First-principles data

- PtNi3GeSi3 (space group Pm), +1.5% biaxial strain in the (001) plane, other dimensions held: GGA-PBEsol calculated energy gap 0.00 eV
- TiAgPt₂ intermetallic (space group #123): GGA-PBE magnetic moment 0.18 μB/atom
- alpha-CsSnI₃, +2% uniaxial deformation along [001]: GW (G0W0@PBE) calculated minimum vertical band gap 0.781 eV
- tungsten cobalt boride (W₂CoB₂) (space group #71), +1% axial strain along [100] at fixed cross-section: GGA-PBEsol avg. NN distance rNN 2.101 Å, smallest first-neighbour distance of boron 1.882 Å, longest center-to-vertex distance in the B coordination polyhedron 2.075 Å
- copper zinc sulfide (CuZnS₂) (space group #187): HSE06 hybrid DFT (remark: doubtful: a missing or small moment may come from starting with too little spin, or none) maximum local spin moment 0.001 μ_B
- cadmium lead selenide (CdPbSe₂) (space group #123), under 4 GPa: GGA-PBEsol mean density of states in a window of roughly ±0.2 eV centred on EF 0.161 states/eV per atom, average vF 6.835 10⁵ m/s
- Pd₃AgAuIn intermetallic (space group #156): GGA-PBE formation energy per atom -0.30 eV per atom
- LaFeBi (space group Pnma): GGA-PBE magnetic moment 0.66 μB/atom
- NbSTe (space group #160): PBE+D3(BJ) mean density of states in a window of roughly ±0.2 eV centred on EF 0.968 states/eV per atom, average vF 2.199 10⁵ m/s
- potassium magnesium antimonide (KMgSb) (space group #129), (001) in-plane biaxial strain of -2%: GGA-PBE out-of-plane strain normal to (001) 1.540 %
- Ge₂SiN₄ (space group #74), under +5.4% shear between [001] and [100]: GGA-PBEsol calculated minimum vertical band gap 2.042 eV
- ordered In₀.₇₅Ga₀.₂₅N (space group #156), (101̄0) in-plane biaxial strain of +1.2%: vdW-DF-cx strain energy Es 2.901 meV per atom, half-trace of the in-plane stress tensor (compression negative) 2.564 GPa
- ordered GaP₀.₈₇₅Sb₀.₁₂₅ (space group #8), +3% uniaxial deformation along [010]: HSE06@PBE calculated minimum vertical band gap 0.976 eV
- 4H-SiC, under 9 GPa: GGA-PBE lowest optical-branch frequency at the BZ center (negative for an imaginary mode) 190.7 cm⁻¹, average electronic part of the relative permittivity 7.029 [experiment: SiC (4-layer polytype, P63mc) at ambient pressure: electronic permittivity 6.78 (along c, fit to measured refractive indices)]
- NiTi intermetallic (space group #11): GGA-PBE smallest first-neighbour distance of nickel 2.544 Å, longest center-to-vertex distance in the Ni coordination polyhedron 2.927 Å
- zinc cobalt fluoride (ZnCoF₄) (space group #65): mBJ magnetic moment 0.50 μB/atom
- SnSi3C4 (space group P-43m), -1% uniaxial strain along [111]: PBE0@PBE calculated minimum vertical band gap 3.105 eV
- hafnium zirconium tantalum silicide (HfZr₂TaSi₄) (space group #47): GGA-PBE volume 17.4 A^3/atom
- CoNiGe2 (space group Pmn21): PET-OMAD-S (machine-learned potential) volume 12.9 A^3/atom
- Ge₃C (space group #186): GGA-PBEsol volume 17.1 A^3/atom
- Y₂TaPO₈ (space group #8): GGA-PBE formation energy per atom -2.83 eV per atom
- ZnS (space group P3m1), -3.6% biaxial strain in the (0001) plane: r2SCAN meta-GGA a-axis lattice constant 3.672 Å, c 25.48 Å, calculated density 4.351 g/cm^3, avg. NN distance rNN 2.291 Å, smallest first-neighbour distance of sulfur 2.291 Å, longest center-to-vertex distance in the S coordination polyhedron 2.318 Å [experiment: unstrained ZnS (phase not stated): density 4.04 g/cm³]
- zirconium niobium carbide (Zr₃NbC₄) (space group #166): GGA-PBEsol mean density of states in a window of roughly ±0.2 eV centred on EF 0.270 states/eV per atom
- strontium copper oxide (Sr₂CuO₃) (space group #71): GGA-PBE volume 14.9 A^3/atom [experiment: volume 14.54 Å³/atom (diffraction)]